Crystal & Symmetry & Case & Functional & V/N [A^3/atom] & experimental value \\
\hline
B20 RuGe & P2_13, #198 & - & HISS & 13.8 & - \\
rhombohedral ordered SnP0.5As0.5 & R3m, #160 & - & DFT (PBEsol) & 31.2 & - \\
Hg6ZnS2Se5 & R3m & - & HSE06 hybrid DFT & 27.5 & - \\
CaMg2H6 & P4/mmm & - & HSE06 hybrid DFT & 11.8 & - \\
triclinic SnC7Si4 & P1, #1 & - & r2SCAN meta-GGA & 12.8 & - \\
monoclinic Se & C2/m, #12 & - & rVV10 & 28.9 & Se (P21/c): volume 28.47 Å³/atom (173 K, diffraction) \\
tetragonal ordered Mg0.5Zn0.5O & P4/mmm, #123 & -0.5% uniaxial strain along [110] & DFT (PBEsol) & 9.5 & - \\
tetragonal Ru3Ti5 & P4/mmm, #123 & - & DFT (PBEsol) & 14.6 & - \\